First-principles data

| Crystal | Symmetry | Method | Mean atomic volume [A^3/atom] | expt. |
|---|---|---|---|---|
| CaIn2Ga2 | I4/mmm | PBEsol | 23.3 | - |
| MoCoRhCu | I-4m2 | HSE06 | 12.5 | - |
| Pd4PtAg3 | Pm | PET-OMAD-S (machine-learned potential) | 15.3 | - |
| SnGeSc4Te8 | C222 | r2SCAN | 30.2 | - |
| Sc6CuTe2 | P-62m | HSE06 | 22.0 | - |
| YNpH4 | P4/mmm | PBEsol | 11.5 | - |
| RbMgP | P4/nmm | HSE06 | 26.8 | - |
| Ti5AlSb2 | I4/mcm | PET-OMAD-S (machine-learned potential) | 17.3 | - |
| Hf3TiMo4N4 | I4mm | MACE-MPA-0 (machine-learned potential) | 12.9 | - |
| Na2LiBa3SbBi2 | Amm2 | r2SCAN | 35.8 | - |
| Pt4Au | I4/m | PET-OMAD-S (machine-learned potential) | 15.4 | - |
| ZrPtAl | P-62m | PET-OMAD-S (machine-learned potential) | 17.4 | - |
| Y2Pt3ZnCd2 | Cm | PET-MAD-S 1.6 (machine-learned potential) | 20.1 | - |
| Ba2CuF6 | Cmce | r2SCAN | 15.1 | volume 15.09 Å³/atom (diffraction) |
| Co6Fe3Al2In | Immm | r2SCAN+rVV10 | 11.8 | - |
| LaRuCo2 | R3m | SevenNet-l3i5 (machine-learned potential) | 18.4 | - |